Ag3Ta5 [C2/m, #12] / TPSS / mean density of states in a window of roughly ±0.2 eV centred on EF: 0.856 states/eV per atom
CCdFNaO3 [P-6m2, #187] / BLYP / heat of formation: -1.7 eV atom⁻¹
Ag2Pt6Zn [Fmmm, #69], +3.6% biaxial strain in the (001) plane / r²SCAN / unit-cell edge length a: 4.047 Å / b: 12.20 Å / c lattice constant: 11.47 Å / ρ: 17.03 g/cm^3 / mean nearest-neighbour distance: 2.754 Å / smallest first-neighbour distance of silver: 2.774 Å
TiSi2-type Ge2Ti / PET-OMAD-S (machine-learned potential) / volume: 15 Å^3/atom [measured: volume 15.97 Å³/atom (diffraction)]
Ag5Cl4H [I4/mmm, #139] / PET-MAD-S 1.6 (machine-learned potential) / frequency of the lowest Γ-point optical mode (negative values denote imaginary frequencies): -304.1 cm⁻¹
NbO4Ti [I-4m2, #119] / r²SCAN / heat of formation: -3.1 eV atom⁻¹
As2Mo [Cmc21, #36], +1% biaxial strain in the (001) plane / r²SCAN / calculated bandgap: 0.0 eV [measured: unstrained As2Mo (C2/m): band gap 0 eV (a metal, no gap)]
O6PbSr2U [Fm-3m, #225] / PBEsol / ρ: 6.923 g/cm^3 / mean nearest-neighbour distance: 2.302 Å / unit-cell edge length a: 8.825 Å / Pb-site bond length averaged over the 6 nearest neighbours: 2.352 Å
Y4SeTe5 [C2/m], +1.2% biaxial strain in the (010) plane / HSE06 / calculated minimum direct band gap: 0.436 eV / E_strained − E_unstrained: 2.082 meV per atom / mean in-plane normal stress in the tension-positive convention: 0.805 GPa
Ti5VAlC3 [R3m] / PET-OMat-S (machine-learned potential) / K0: 148 GPa
Mo3NiRh2 [P-6m2, #187] / HSE06 (remark: doubtful: the reference from which the result counts may be unsound) / heat of formation: 0.1 eV atom⁻¹
ordered InTe0.5Se0.5 [Fmmm, #69] / r²SCAN / longest Se–X distance (X = first-shell neighbor): 2.630 Å